## 3R-niobium diselenide [R3m, #160]
r²SCAN+D3(BJ) results
remark: without LO-TO splitting
highest zone-center phonon: 284 cm⁻¹

## magnesium mercury zinc sulfide MgHg2Zn5S8 [P3m1, #156]
DFT (PBEsol) results
remark: without LO-TO splitting
highest zone-center phonon: 395 cm⁻¹

## perovskite MgGeO3 [Pnma]
DFT (r2SCAN) results
remark: without LO-TO splitting
highest zone-center phonon: 773 cm⁻¹
experiment: MgGeO3 (R-3): highest zone-centre phonon = 722 cm⁻¹ (powder, Raman and infrared spectroscopy)

## calcium gold copper germanide CaAuCuGe2 [I-4m2, #119]
DFT (r2SCAN) results
remark: without LO-TO splitting
highest zone-center phonon: 243 cm⁻¹

## InSiTe3 [P-31m, #162]
DFT (LDA) results
remark: without LO-TO splitting
highest zone-center phonon: 490 cm⁻¹

## CaGd2InS [P4/mmm]
DFT (PBEsol) results
remark: not the ground state; without LO-TO splitting
highest zone-center phonon: 424 cm⁻¹

## R-niobium(V) oxide, -1% uniaxial strain along [001]
DFT (r2SCAN) results
remark: without LO-TO splitting
highest zone-center phonon: 823 cm⁻¹
experiment: unstrained Nb2O5 (N, C2/m): highest zone-centre phonon = 995 cm⁻¹ (298 K)

## PbRaSO6 [P312, #149]
PET-MAD-S 1.6 (machine-learned potential) results
remark: without LO-TO splitting
highest zone-center phonon: 692 cm⁻¹

## hafnium cobalt boride HfCo3B [Pm-3m, #221]
DFT (PBEsol) results
remark: without LO-TO splitting
highest zone-center phonon: 701 cm⁻¹

## K2FCl [R-3m, #166]
DFT (r2SCAN) results
remark: without LO-TO splitting
highest zone-center phonon: 201 cm⁻¹

## Mo3TaS4Se4 [P3m1, #156]
rVV10 results
remark: without LO-TO splitting
highest zone-center phonon: 426 cm⁻¹

## tantalum monosulfide (TaS) [R-3m, #166]
PET-MAD-S 1.6 (machine-learned potential) results
remark: without LO-TO splitting
highest zone-center phonon: 128 cm⁻¹

## VPd2Cu intermetallic [P4/mmm, #123]
hybrid DFT (HSE06) results
remark: without LO-TO splitting
highest zone-center phonon: 264 cm⁻¹

## MgZrCu4 [F-43m]
DFT (r2SCAN) results
remark: without LO-TO splitting
highest zone-center phonon: 305 cm⁻¹

## La2CuZn intermetallic [R3m, #160]
vdW-DF results
remark: without LO-TO splitting
highest zone-center phonon: 187 cm⁻¹

## mercury magnesium sulfide HgMg4S5 [I-4m2, #119]
PET-MAD-S 1.6+D3(BJ) (machine-learned potential) results
remark: without LO-TO splitting
highest zone-center phonon: 408 cm⁻¹